SrAl2HfO6 (P4/mmm) by MACE-MPA-0 (machine-learned potential) → atomic volume 10.3 A^3/atom
Ga7P4As3 (R3), (0001) biaxial strain, ε = +1% by GFN1-xTB (tight binding) → atomic volume 23.4 A^3/atom
4H-Ge by PBE → atomic volume 24.1 A^3/atom [lab value: Ge (Fd-3m): volume = 22.64 Å³/atom (298 K, diffraction)]
Sr2TiIrO6 (P4/mmm) by r2SCAN → atomic volume 12.2 A^3/atom
In2GaAlO6 (R3), external pressure of 2 GPa by PBE+D3 → atomic volume 11.1 A^3/atom
PbSiP2 (R3m), at 3 GPa by LDA → atomic volume 23.2 A^3/atom
Sn2Ge3Te5 (C2/m) by PBE → atomic volume 29.2 A^3/atom
CuCd (Pm-3m), (001) biaxial strain, ε = +1.5% by r2SCAN → atomic volume 15.7 A^3/atom
LaMnF6 (P42/mcm) by PBE+U → atomic volume 13.9 A^3/atom
CsBa2AsCl2 (P-6m2), +2.25% uniaxial strain along [11-20] by vdW-DF-C09 → atomic volume 35.9 A^3/atom
Sc6BN7 (C2/m) by SevenNet-0 (machine-learned potential) → atomic volume 10.7 A^3/atom
YSc4In3N8 (Pm), (001) biaxial strain, ε = +1% by MACE-MPA-0 (machine-learned potential) → atomic volume 12.6 A^3/atom
MgSn2ZnO4 (Pmmm) by PBE → atomic volume 14.0 A^3/atom
Rb3Sr (Pm-3m) by r2SCAN → atomic volume 82.6 A^3/atom
Nb3AlN4 (P-6m2) by PBE → atomic volume 10.5 A^3/atom
Ge7Sn (Cm) by PET-OMat-S (machine-learned potential) → atomic volume 25.5 A^3/atom